r2SCAN+D3(BJ) predicts that Sn$_{2}$TiSe$_{3}$S$_{3}$ in R3 has a volume of 23.7 Å³/atom.
HSE06 hybrid DFT gives Al$_{7}$NSb$_{6}$ in I$\bar{4}$m2 a volume of 25.5 Å³/atom.
In experiments on Ti (P63/mmc), the volume is 17.66 Å³/atom (diffraction). EAM (force field) predicts that titanium in Fm$\bar{3}$m has a volume of 17.9 Å³/atom.
r2SCAN meta-GGA predicts that CdAlCu$_{2}$Y in I4mm (at a pressure of 5 GPa) has a volume of 17.8 Å³/atom.
r2SCAN+D3(BJ) gives Cu2ZnCdGa2S6 in P1 (+1.2% biaxial strain in the (001) plane) a volume of 19.8 Å³/atom.
DFT (PBEsol) gives FePt3Pd12 in P4/mmm (at 2.5 GPa) a volume of 14.3 Å³/atom.
HSE06+D3(BJ) gives C$_{8}$H$_{6}$N$_{2}$O$_{2}$Te$_{4}$ in P$\bar{1}$ (ε$_{biax}$ = -2% in the (010) plane) a volume of 13.5 Å³/atom.
r2SCAN meta-GGA predicts that Cu6GeWSe8 in F-43m has a volume of 21.7 Å³/atom.
HSE06 hybrid DFT gives cesium sodium scandium chloride in P4/mmm (P4/mmm-type order, 33% pairs of dissimilar atoms) a volume of 30.5 Å³/atom.
DFT (PBEsol) gives TaW$_{5}$ in P4/mmm (ε$_{biax}$ = +2% in the (001) plane) a volume of 16.3 Å³/atom.
OFR2 gives Ni$_{5}$Mo in P$\bar{6}$2m a volume of 11.1 Å³/atom.
BEEF-vdW predicts that V$_{3}$BaO$_{8}$ in C2/m has a volume of 15.8 Å³/atom.
PET-OMat-S (machine-learned potential) predicts that AgPd$_{3}$AuNi in P$\bar{6}$m2 has a volume of 15.8 Å³/atom.
Experimentally, unstrained TiO2 (P42/mnm) has a volume of 10.39 Å³/atom (diffraction). GFN1-xTB (tight binding) gives bronze-phase titania (uniaxial strain ε = +0.5% along [100]) a volume of 10.6 Å³/atom.
DFT (PBEsol) predicts that Al$_{3}$CuRh$_{4}$ in Pmmm has a volume of 13.0 Å³/atom.
DFT (PBEsol) gives NbGdSe$_{4}$ in C2/c a volume of 24.1 Å³/atom.